Computed values

SrPdZnGe2 (I-4m2) | DFT-r2SCAN | cell volume per atom: 19.8 A^3/atom
Ag3 Y4 Zn1 (P4/mmm, No. 123) | DFT-PBEsol | cell volume per atom: 22.7 A^3/atom
Ni1 O3 Y1 (Pnma, No. 62) | r2SCAN+rVV10 | cell volume per atom: 10.4 A^3/atom
Al4 In1 P4 Sb1 (Imm2, No. 44) | GFN1-xTB (tight binding) | cell volume per atom: 23.2 A^3/atom
O2 Ti1 (P6222, No. 180) | DFT (LDA) | cell volume per atom: 19.2 A^3/atom [experiment: O2 Ti1 (P42/mnm): volume = 10.41 Å³/atom (diffraction)]
V2OH2F2 (C2/c) | r2SCAN+rVV10 | cell volume per atom: 10.7 A^3/atom
Cd3 Hg3 Se2 Te4 (Pmm2, No. 25) | DFT-PBEsol | cell volume per atom: 32.4 A^3/atom
Al1 Ca1 Ge1 Pd1 (R3m, No. 160) | DFT-r2SCAN | cell volume per atom: 20.9 A^3/atom